MACE-MPA-0 (machine-learned potential) run on Ba2RuVO6 [No. 123] finished: volume = 13.2 Å³ per atom
GFN1-xTB (tight binding) run on Al2PAs [R3m], +1% uniaxial strain along [0001] finished: volume = 21.6 Å³ per atom
PBE run on Ti2ZnN2 [P4mm], at 10 GPa finished: volume = 13.9 Å³ per atom
RPBE run on YScN2 [P4/mmm] finished: volume = 13.5 Å³ per atom
PBE+D3(BJ) run on LaIBr [P-3m1], P-3m1 order with 10% unlike pairs finished: volume = 35.8 Å³ per atom
PBE run on rutile niobium(IV) oxide finished: volume = 12.3 Å³ per atom [experiment: NbO2 (I41/a): volume = 11.71 Å³/atom (diffraction)]
PET-OMAD-S (machine-learned potential) run on copper(I) tetrathiophosphate [No. 6], +0.8% biaxial strain in the (001) plane finished: volume = 17.2 Å³ per atom [experiment: unstrained Cu3PS4 (Pmn21): volume = 17.52 Å³/atom (diffraction)]
SevenNet-l3i5 (machine-learned potential) run on Ni2NCl [No. 77] finished: volume = 14.1 Å³ per atom
CHGNet 0.3.0 (machine-learned potential) run on Ag2Cu3AuSn2 [No. 6], -1% biaxial strain in the (001) plane (remark: doubtful: it relaxed to a cell whose proportions differ from the given one's by over 8%) finished: volume = 17.2 Å³ per atom
GFN1-xTB (tight binding) run on Ti4CN3 [No. 65] finished: volume = 9.4 Å³ per atom
r²SCAN run on Ca2ZnH6 [No. 139] finished: volume = 10.0 Å³ per atom
PBEsol run on InGa2AlO6 [No. 8], +0.8% biaxial strain in the (001) plane finished: volume = 11.3 Å³ per atom
PET-MAD-S 1.6+D3(BJ) (machine-learned potential) run on ScAgF4 [No. 166] finished: volume = 12.8 Å³ per atom
PBEsol run on Tl2FeGeTe4 [No. 121] finished: volume = 29.0 Å³ per atom
MACE-MPA-0 (machine-learned potential) run on LiMo2O4 [No. 227] finished: volume = 13.1 Å³ per atom
PBEsol run on Sr2FeO3Cl [No. 129], +1.5% uniaxial strain along [110] finished: volume = 15.5 Å³ per atom [experiment: unstrained Sr2FeO3Cl (P4/nmm): volume = 15.72 Å³/atom (diffraction)]
GFN1-xTB (tight binding) run on spinel MgGa2O4 [Fd-3m], at 6 GPa finished: volume = 10.5 Å³ per atom
r²SCAN run on TaN [P-62m], -1.5% biaxial strain in the (10-10) plane finished: volume = 11.2 Å³ per atom [experiment: unstrained TaN (P-62m): volume = 11.34 Å³/atom (diffraction)]
PBE run on AlGa5N6 [P31m] finished: volume = 11.6 Å³ per atom
GFN1-xTB (tight binding) run on Al4SbAs3 [No. 215], +1.5% biaxial strain in the (001) plane finished: volume = 22.8 Å³ per atom
MACE-MPA-0 (machine-learned potential) run on NaCa4AsO3 [P-6m2] finished: volume = 23.4 Å³ per atom
PET-MAD-S 1.6+D3(BJ) (machine-learned potential) run on BiSb3SeTe5 [No. 160], +1.5% uniaxial strain along [001] finished: volume = 32.6 Å³ per atom
LDA run on Mg2PbP2 [P-4m2] finished: volume = 21.3 Å³ per atom
PET-OMat-S (machine-learned potential) run on TlGaSb2 [No. 123] (remark: doubtful: it relaxed to a cell whose proportions differ from the given one's by over 8%) finished: volume = 27.7 Å³ per atom
PBEsol run on ScInO3 [Cm] finished: volume = 12.6 Å³ per atom
PET-OMAD-S (machine-learned potential) run on HfCSi4N8 [No. 6] finished: volume = 10.7 Å³ per atom
PBE run on lead(II) titanate [No. 38] finished: volume = 13.1 Å³ per atom [experiment: PbTiO3 (P4mm): volume = 12.63 Å³/atom (diffraction)]
PET-MAD-S 1.6 (machine-learned potential) run on Au2CuInSn4 [No. 31], at 1 GPa finished: volume = 22.9 Å³ per atom
PET-OMat-S (machine-learned potential) run on NbMo3Si3Ge [No. 6] finished: volume = 15.5 Å³ per atom
PET-OMAD-S (machine-learned potential) run on Ba3B6Ge2O16 [No. 2], -2% biaxial strain in the (001) plane finished: volume = 11.5 Å³ per atom [experiment: unstrained Ba3B6Ge2O16 (P-1): volume = 11.74 Å³/atom (293 K, diffraction)]
MACE-MPA-0 (machine-learned potential) run on CrMnPGe [No. 8], -3% uniaxial strain along [100] (remark: doubtful: it relaxed to a cell whose proportions differ from the given one's by over 8%) finished: volume = 12.7 Å³ per atom
PBEsol run on In2AgF3 [No. 164] finished: volume = 17.1 Å³ per atom